Crystal & Symmetry & System & Method & Remark & Result & observed \\
\hline
LaMg$_{2}$B & P6$_{2}$22, #180 & - & GGA-PBE & - & formation enthalpy 0.23 eV/atom & - \\
iron distannide & Fmmm, #69 & - & PW91 & - & near-Fermi-level density of states (DOS, window half-width ≈ 0.4 eV) 0.537 states/eV per atom; largest local magnetic moment (spin contribution) 2.046 μB & FeSn2 (I4/mcm): ordered moment 1.7 μB (for Fe, at 5 K) \\
Fe2CoPt & P4mm & - & GGA-PBE & - & near-Fermi-level density of states (DOS, window half-width ≈ 0.4 eV) 0.770 states/eV per atom; spin polarisation near the Fermi level -49.55 %; largest local magnetic moment (spin contribution) 2.942 μB & - \\
CdZn$_{2}$O$_{3}$ & Cm, #8 & +1% strain applied along the [010] axis & GGA-PBEsol & - & strain-induced change in total energy 0.286 meV atom⁻¹; uniaxial tensile stress (negative in compression) 0.854 GPa & - \\
CaSiO3 & R-3c & - & GGA-PBE & without LO-TO splitting & top zone-centre optical mode 858 cm^-1 & - \\
willemite-II silicon nitride & - & uniaxially strained by +2% along [111], zero transverse strain & r²SCAN & - & theoretical direct band gap 4.737 eV & unstrained Si3N4 (c (cubic), Fd-3m): band gap 4.8 eV \\
HfZrTa$_{2}$Se$_{8}$ & P2/m, #10 & - & PBE+D3(BJ) & - & mean atomic volume 22.5 Å³ per atom & - \\
Sr$_{2}$LaBiO$_{6}$ & P4/mmm, #123 & - & GGA-PBE & - & mean atomic volume 17.6 Å³ per atom & - \\
GeSiO4 & P21 & - & GGA-PBEsol & doubtful & formation enthalpy -2.27 eV/atom & - \\
Al$_{3}$PAs$_{2}$ & Cc, #9 & - & WC & - & mean atomic volume 22.1 Å³ per atom & - \\
tungsten mononitride & P6$_{3}$mc, #186 & -2.4% equibiaxial strain in (10$\bar{1}$0) & PET-OMat-S (machine-learned potential) & - & strain-induced change in total energy 18.95 meV atom⁻¹; mean in-plane normal stress in the tension-positive convention -9.271 GPa & - \\
HfMoN2 & P-3m1 & +1.6% biaxial strain in the (10-10) plane & GGA-PBE & - & strain-induced change in total energy 10.95 meV atom⁻¹; mean in-plane normal stress in the tension-positive convention 9.651 GPa & - \\
palladium disulfide & P$\bar{3}$m1, #164 & - & r²SCAN+rVV10 & doubtful: it includes the strain energy of another functional's geometry & formation enthalpy -0.31 eV/atom & PdS2 (Pbca): formation enthalpy -81.2 kJ/mol (298 K) \\
TiF & P42/mmc & at 10 GPa & LDA & - & length of lattice vector a 3.354 Å; c lattice constant 4.288 Å; ρ$_{calc}$ 4.603 g cm⁻³; mean NN distance 1.990 Å; average distance from the F site to its 4 nearest neighbors 1.990 Å & - \\
γ-zirconium monohydride & - & - & GGA-PBEsol & - & mean atomic volume 12.7 Å³ per atom & volume 13.01 Å³/atom (diffraction) \\
bismuth & P4/nmm, #129 & pressure: 1.5 GPa & r²SCAN & doubtful & theoretical E$_{gap}$ 0.00 eV & Bi (phase not stated): band gap 0.8 eV (monolayer, planar honeycomb bonded to SiC(0001), topologically nontrivial gap) \\
Na$_{4}$HgAs$_{2}$ & R$\bar{3}$m, #166 & - & GGA-PBEsol & - & lowest ω$_{opt}$(Γ) (< 0 if imaginary) 27.85 cm^-1 & - \\
K$_{4}$SbTaO$_{6}$ & P3, #143 & -4.5% strain applied along the [0001] axis & GGA-PBE & - & strain-induced change in total energy 13.93 meV atom⁻¹; uniaxial tensile stress (negative in compression) -5.895 GPa & - \\
ZrTiI$_{8}$ & C2, #5 & - & GGA-PBE & - & hole eff. mass (directional harmonic avg.) 0.625 m0 & - \\
CuS & - & sheet & HSE & doubtful: this k-mesh is coarse for a metal & work function Φ 6.32 eV & - \\
GeSn$_{5}$O$_{6}$ & Cm, #8 & in the CdSn$_{5}$O$_{6}$ lattice & HSE06@PBE & - & theoretical E$_{gap}$ 1.22 eV & - \\
MoV$_{3}$O$_{8}$ & C2/m, #12 & -0.75% equibiaxial strain in (001) & r²SCAN & - & d$_{max}$ from V to its first coordination shell 1.970 Å; out-of-plane strain ε$_{⊥}$ for the (001) orientation 0.879 % & - \\
TaRuSi & Ima2, #46 & +2% equibiaxial strain in (001) & r²SCAN & - & length of lattice vector a 7.408 Å; b 11.37 Å; c lattice constant 6.354 Å; ρ$_{calc}$ 11.54 g cm⁻³; mean NN distance 2.519 Å; d$_{min}$(Ta–first shell) 2.580 Å & TaRuSi (orthorhombic TiFeSi type, Ima2): a = 7.132, b = 11.292, c = 6.547 Å (300 K, powder XRD, on the paper's own axes) \\
Hg$_{2}$SeTe & P$\bar{4}$m2, #115 & -1.5% strain applied along the [001] axis & revTPSS & - & mean atomic volume 32.7 Å³ per atom & - \\